Computed values

crystal  symmetry  system  method  remark  result  observed
Si₃C₅  No. 215  -1.5% (001) biaxial strain  HSE06@PBE  -  computed VBM–CBM gap 2.1 eV  -
CdZnTi2O6  R3  +1% biaxial strain in the (0001) plane, other dimensions held  MACE-MPA-0 (machine-learned potential)  -  strain energy per atom 2.956 meV atom⁻¹; average in-plane stress (σ_xx + σ_yy)/2 (tensile > 0) 4.049 GPa  -
MnZnSe₂  No. 156  -2.4% (112̄0) biaxial strain  PBE  -  computed VBM–CBM gap 0.2 eV  -
NiAs-type TiAs  P63/mmc  -0.8% biaxial strain in the (0001) plane  PBEsol  without LO-TO splitting  maximum zone-center phonon frequency (no LO-TO splitting) 289 1/cm  -
Hf₃ZrS₆Se₂  No. 6  -  HSE06  -  computed direct band gap 1.410 eV  -
L12 TaRh₃  No. 221  -  PBEsol  without LO-TO splitting  maximum zone-center phonon frequency (no LO-TO splitting) 229 1/cm  -
ZrRuN₂  No. 123  -  PBE  -  mean density of states in a window of roughly ±0.2 eV centred on E_F 0.731 states/eV per atom; average electron speed at the Fermi level 3.258 10⁵ m/s; spin polarization near the Fermi level -35.22 %; highest spin magnetic moment among all atomic sites 0.483 μB  -
Ba₃Cd₂As₄  No. 12  ε_[010] = -3.6%, uniaxial  PET-MAD-S 1.6+D3(BJ) (machine-learned potential)  -  volume 29 A^3/atom  unstrained Ba3Cd2As4 (C2/m): volume = 29.56 Å³/atom (296 K, diffraction)
WSnS₃Se  No. 156  -1% (0001) biaxial strain  vdW-DF-cx  -  mean density of states in a window of roughly ±0.2 eV centred on E_F 0.287 states/eV per atom  -
zinc-blende SiC  -  at a pressure of 4 GPa  GW (G0W0@PBEsol)  -  computed direct band gap 5.618 eV  SiC (3C, F-43m) at ambient pressure: smallest direct gap = 6.0 eV (298 K)
SrZn₂P₂  No. 164  sheared by +3% between the [112̄0] and [0001] axes  PET-MAD-S 1.6 (machine-learned potential)  without LO-TO splitting  maximum zone-center phonon frequency (no LO-TO splitting) 299 1/cm  SrZn2P2 (P-3m1): highest zone-centre phonon = 313 cm⁻¹ (film, Raman)
tetragonal WO₃  No. 129  -  PET-OMat-S (machine-learned potential)  -  volume 14 A^3/atom  volume = 13.83 Å³/atom (diffraction)